Calculated properties

- RhHo (space group Pm-3m): DFT-PBE mean atomic volume 19.8 Å³ per atom [experiment: volume 19.26 Å³/atom (diffraction)]
- BeZrC (space group P6<sub>3</sub>/mmc): DFT-PBE total magnetic moment per atom 0.00 μB per atom
- WMnNiO<sub>6</sub> (space group P-31c): DFT-PBE mean atomic volume 10.4 Å³ per atom
- TiO (space group P-62m): DFT-PBEsol resistivity ρ at 300 K 23.7 μΩ·cm [experiment: TiO (B1, Fm-3m): resistivity 285 μΩ cm (298 K)]
- C<sub>4</sub>N<sub>2</sub>Cl<sub>6</sub> (space group P2/m): r2SCAN+D4 mean atomic volume 26.1 Å³ per atom
- Cr<sub>2</sub>MnNiO<sub>6</sub> (space group R3): DFT-r2SCAN total magnetic moment per atom 0.70 μB per atom
- ordered Hf<sub>0.5</sub>Ti<sub>0.5</sub>NCl (space group P2<sub>1</sub>/m): DD-r2SCANH with spin-orbit coupling difference between the lowest direct and fundamental band gaps (E<sub>dir</sub> − E<sub>g</sub>) in DD-r2SCANH 0.41 eV
- GaCuI<sub>4</sub> (space group I-4): DFT-r2SCAN computed direct band gap 2.13 eV
- V<sub>2</sub>RhO<sub>6</sub> (space group P4<sub>2</sub>/mnm): DFT-r2SCAN computed E<sub>g</sub> 0.00 eV
- Cr<sub>3</sub>CdO<sub>6</sub> (space group R3): DFT-r2SCAN mean atomic volume 10.3 Å³ per atom
- Na4CoO4 (space group #114): DFT-r2SCAN mean atomic volume 12.8 Å³ per atom
- InMnY<sub>2</sub>O<sub>6</sub> (space group Pmc2<sub>1</sub>): r2SCAN+U crystallographic density D<sub>x</sub> 5.55 g/cm³, formation energy ΔE<sub>cp</sub> relative to the most competing phases 13 meV/atom
- HgAgRb<sub>2</sub>F<sub>6</sub> (space group I4/mmm): DFT-r2SCAN total magnetic moment per atom 0.10 μB per atom
- Pb<sub>2</sub>OI<sub>2</sub> (space group Ibam): r2SCAN+rVV10 formation energy ΔE<sub>cp</sub> relative to the most competing phases 29 meV/atom
- TaCrCo<sub>2</sub>O<sub>6</sub> (space group R3): r2SCAN+U formation enthalpy -2.22 eV atom⁻¹
- Sn<sub>3</sub>CdNi<sub>3</sub>Nb<sub>2</sub> (space group C222): DFT-r2SCAN mean atomic volume 18.2 Å³ per atom
- Sc<sub>2</sub>BaOF<sub>6</sub> (space group Cmcm): DFT-HSE06 computed E<sub>g</sub> 6.86 eV
- TaNaH<sub>4</sub> (space group P4/mmm): DFT-r2SCAN formation enthalpy -0.20 eV atom⁻¹
- InCd<sub>2</sub>AgS<sub>4</sub> (space group Cm): HSEsol formation enthalpy -0.63 eV atom⁻¹
- AuLaS (space group Pnma): r2SCAN+rVV10 formation enthalpy -1.56 eV atom⁻¹
- AlN (space group Fm-3m): DFT-r2SCAN total magnetic moment per atom 0.00 μB per atom
- Ag5Fe3Al2S10 (space group Pm): DFT-r2SCAN largest atomic magnetic moment 3.45 μB, E(lowest non-FM order) − E(FM) -379 meV per magnetic atom
- ZnNiGd (space group Pnma): DFT-PBE total magnetic moment per atom 0.00 μB per atom
- AgKCO<sub>3</sub> (space group Ibca): r2SCANh computed E<sub>g</sub> 3.55 eV